Calculated properties

FeO in P4$_{2}$/mmc | DFT (PBE) (remark: not the ground state) | DOS within ~0.2 eV of E$_{F}$ 0.918 states/eV per atom | average band velocity magnitude at E$_{F}$ 1.808 10⁵ m/s | DOS spin polarization near E$_{F}$ -61.94 % | largest on-site spin moment 2.080 μ_B [experimental value: FeO (Fm-3m): ordered moment 4.03 μB (for Fe, for the composition Fe₀.₉₉O, at 8 K, by neutron diffraction, on a powder)]
PbZnSeTe in R3m | DFT (PBE) | V/N 29.6 Å^3/atom
AlGe$_{2}$TaO$_{6}$ in Fm-3m | DFT (PBE) | electron band mass 0.28 m_e
alpha-quartz GeO$_{2}$, +1% biaxial strain in the (0001) plane | LAK | electron band mass 0.39 m_e
AlB2-type YB$_{2}$, +2.4% biaxial strain in the (0001) plane | r2SCAN meta-GGA | lowest optical-branch frequency at the BZ center (negative for an imaginary mode) 338.6 cm^-1
Al6P5As in P3m1 | DFT (PBEsol) | electron band mass 0.32 m_e
ZrSnS$_{2}$Se$_{2}$, freestanding sheet, -0.5% biaxial strain in its plane | DFT (PBE) (remark: doubtful) | DOS within ~0.2 eV of E$_{F}$ 0.129 states/eV per atom
Ti$_{2}$NbVN$_{4}$ in C2/m, +0.8% biaxial strain in the (100) plane | MACE-MPA-0 (machine-learned potential) | V/N 9.7 Å^3/atom
NiHfO$_{3}$ in R3c, on the lattice of NiTiO3 | mBJ (remark: doubtful) | electron band mass 5.90 m_e
Co2Ni3Si10 in C2/m | DFT (PBE) | formation energy per atom -0.43 eV per atom
BaSrO$_{2}$ in R-3m, P2/m order | DFT-LDA | E − E(R-3m ordering) 0.000 meV/atom
Cd5Ge3O8 in Cm | vdW-DF-C09 (remark: doubtful: it includes the strain energy of another functional's geometry) | formation energy per atom -1.01 eV per atom
ZrRuBi in P-62m, at 4 GPa | PET-OMat-S (machine-learned potential) | V/N 19.9 Å^3/atom
In$_{3}$BN$_{4}$ in P3m1 | DFT (PBE) (remark: without LO-TO splitting) | highest-frequency Γ mode without LO–TO splitting 1136 cm^-1
InGaN$_{2}$ in P3m1, at 6 GPa | DFT (PBEsol) | lattice parameter a 3.308 Å | c 5.438 Å | density ρ 6.849 g/cc | average nearest-neighbour interatomic distance 1.970 Å
NbCrGe in P-62m, +3% uniaxial strain along [0001] | DFT (PBE) | calculated band gap E$_{g}$ 0.00 eV
InSbSeTe2, sheet, +3% biaxial strain in its plane | PET-MAD-S 1.6+D3(BJ) (machine-learned potential) | energy difference ΔE with respect to the unstrained lattice 14.68 meV/atom | mean in-plane 2D stress (positive = tensile) 2.427 N/m
InGaAsSb in Pmm2, +2.4% biaxial strain in the (001) plane | DFT (PBE) | lattice parameter a 4.465 Å | lattice parameter b 4.501 Å | c 6.083 Å | density ρ 5.178 g/cc | average nearest-neighbour interatomic distance 2.652 Å | shortest Ga–neighbor distance in the first coordination shell 2.598 Å
Mg$_{2}$SSe in P3m1, +2% uniaxial strain along [0001], other dimensions held | PBE0@PBE | calculated band gap E$_{g}$ 4.36 eV
NaCl-type GaN | DFT (PBE) (remark: doubtful: it includes the strain energy of another functional's geometry) | energy difference ΔE with respect to the wurtzite phase 332.5 meV/atom
luzonite-type In$_{3}$GaAs$_{4}$ in P-43m | PET-OMat-S (machine-learned potential) | V/N 28.1 Å^3/atom
PbGeSe$_{3}$ in R3m, on the lattice of PbSiSe3 | LDA (VWN) | calculated band gap E$_{g}$ 0.00 eV
WMoRu$_{6}$ in P-6m2 | PET-OMat-S (machine-learned potential) | elastic stiffness c44 106.5 GPa
RuCoNi$_{2}$Si$_{8}$ in P2/m, -3% biaxial strain in the (001) plane | r2SCAN meta-GGA | V/N 12.9 Å^3/atom